compound & space group & system & functional & remark & result & experiment \\
\hline
wurtzite indium nitride & - & - & PBEsol & - & cell volume per atom 15 Å³/atom & volume = 15.39 Å³/atom (diffraction) \\
O$_{2}$PbSeSn & P4/mmm & - & PBEsol & - & volumetric mass density 8.037 g/cc; average nearest-neighbor distance 2.351 Å; a 4.125 Å; cell length c 5.305 Å; average of the 4 shortest interatomic distances from the Sn site 2.063 Å & - \\
MgMn$_{5}$S$_{3}$Se$_{3}$ & P3m1 & - & PBE & - & maximum local spin moment 4.401 μ_B & - \\
ordered GaP$_{0.5}$As$_{0.5}$ & P3m1 & - & PBE & - & m$_{e}$* 0.08 m0 & - \\
CdPbSeTe & R3m & - & PBEsol & - & cell volume per atom 28 Å³/atom & - \\
bismuth titanium aluminum oxide Bi$_{3}$TiAl$_{2}$O$_{9}$ & P4/mmm & - & LDA & doubtful: it includes the strain energy of another functional's geometry & formation enthalpy -2.2 eV/atom & - \\
HgZnSe2 & P3m1 & +1.2% uniaxial strain along [1-100] & PBEsol & - & a 4.174 Å; cell length c 20.55 Å; volumetric mass density 6.874 g/cc; average nearest-neighbor distance 2.510 Å; minimum distance from Zn to its nearest neighbors 2.430 Å; distance from Zn to its farthest first-shell neighbor 2.517 Å & - \\
gallium indium arsenide Ga$_{5}$InAs$_{6}$ & P3m1 & - & r2SCAN & - & reciprocal of the direction-averaged inverse hole effective mass 0.127 m0; Hill-averaged shear modulus G$_{H}$ 42.81 GPa; Hill Young's modulus E$_{H}$ 106.4 GPa; elastic stiffness constant C$_{11}$ 132.3 GPa; elastic stiffness constant C$_{12}$ 40.65 GPa & - \\
rutile MgF2 & P42/mnm & -0.5% biaxial strain in the (001) plane & GW (G0W0@PBE) & - & calculated minimum direct energy gap 11.41 eV & unstrained MgF2 (P42/mnm): band gap = 12.2 eV \\
lanthanum bismuth aluminum oxide LaBiAl$_{2}$O$_{6}$ & P$\bar{3}$m1 & - & MACE-MPA-0 (machine-learned potential) & - & elastic stiffness constant C$_{11}$ 112.6 GPa; elastic stiffness constant C$_{12}$ 171.7 GPa; elastic stiffness constant C$_{13}$ 140.2 GPa; elastic stiffness constant C$_{33}$ 279.6 GPa; elastic stiffness constant C$_{44}$ 106.1 GPa & - \\
AlAs$_{2}$I$_{2}$Ta & Pm & under 1 GPa & HSEsol & - & calculated minimum direct energy gap 0.991 eV & - \\
orthorhombic indium monosulfide & - & - & PET-MAD-S 1.6 (machine-learned potential) & without LO-TO splitting & highest phonon wavenumber at q = 0 (without LO–TO splitting) 340 1/cm & highest zone-centre phonon = 317.6 cm⁻¹ (single crystal, 300 K, Raman scattering) \\
platinum tungsten selenide PtWSe$_{4}$ & P2/m & - & optB88-vdW & - & cell volume per atom 23 Å³/atom & - \\
AsIn$_{3}$P$_{2}$ & P3m1 & - & PBE & - & formation enthalpy -0.2 eV/atom & - \\
Ge$_{3}$Si$_{2}$Sn & Cc & - & PBE & without LO-TO splitting & highest phonon wavenumber at q = 0 (without LO–TO splitting) 384 1/cm & - \\
E-phase NiSiTi & - & - & PET-MAD-S 1.6 (machine-learned potential) & - & cell volume per atom 13 Å³/atom & volume = 13.19 Å³/atom (diffraction) \\